First-principles data

Compound & Space group & System & Method & Remark & Result & measured \\
\hline
BaO$_{6}$SrTaZr & P4/nmm & - & PBEsol & - & ΔE$_{f}$ -3.17 eV/atom & - \\
palladium arsenide (Pd$_{2}$As) & Cmc2$_{1}$ & - & PBEsol & - & electronic density of states near the Fermi level (within about 0.4 eV) 0.356 states/eV per atom & - \\
yttrium manganese oxide (YMn2O6) & P-31m & - & PBEsol+SOC & - & net magnetization 0.56 μB per atom & - \\
LiO$_{2}$ (lithium superoxide) & Pnnm & - & HSEsol & - & atomic volume 8.1 Å³/atom & volume = 9.61 Å³/atom (diffraction) \\
ZnMoO$_{4}$ (zinc molybdenum oxide) & I4$_{1}$/a & - & vdW-DF3-opt1 & - & calculated lowest direct bandgap 1.693 eV & ZnMoO4 (wolframite, P2/c): band gap = 3.22 eV \\
intermetallic Nb$_{11}$W & Immm & - & SOGGA & - & calculated bandgap 0.00 eV & - \\
intermetallic Fe$_{7}$Co$_{5}$PdNi & P4mm & - & EAM (force field) & doubtful: it relaxed to a cell whose proportions differ from the given one's by over 8% & lowest q = 0 optical phonon frequency ν$_{opt}$ (minus sign if imaginary) 60.23 1/cm & - \\
S$_{3}$Se$_{3}$SnTi$_{2}$ & P3m1 & -1.5% uniaxial strain along [1-100] & LDA & - & electronic density of states near the Fermi level (within about 0.2 eV) 0.192 states/eV per atom & - \\
zirconium vanadium tungsten nitride (ZrV$_{2}$WN$_{2}$) & I$\bar{4}$m2 & - & r²SCAN+SOC & doubtful: it includes the strain energy of another functional's geometry & energy relative to the P4mm ordering -90.58 meV atom⁻¹ & - \\
Ta7Cr & R-3m & - & LDA & - & electronic density of states near the Fermi level (within about 0.2 eV) 1.242 states/eV per atom & - \\
lead tin cadmium selenide (PbSnCdSe$_{3}$) & P2$_{1}$/m & - & mBJ & - & m$_{e}$* 0.33 mₑ & - \\
Ga4Al3NP6 & R3m & - & PBEsol & - & ΔE$_{f}$ -0.43 eV/atom & - \\
intermetallic MnAuLi & I4mm & - & PET-OMat-S (machine-learned potential) & - & ΔE$_{f}$ -0.14 eV/atom & - \\
C$_{2}$I$_{4}$O$_{2}$Pt$_{2}$ & C2/c & at 1 GPa & r²SCAN+D3(BJ) & doubtful & orientationally averaged effective hole mass (harmonic average) 1.875 mₑ & - \\
ZrTi4Co & P4/mmm & - & PBEsol & - & atomic volume 16.1 Å³/atom & - \\
C$_{2}$CaCdO$_{6}$ & R$\bar{3}$ & on the lattice of CaMgC2O6 & HSE06 & - & calculated bandgap 6.10 eV & - \\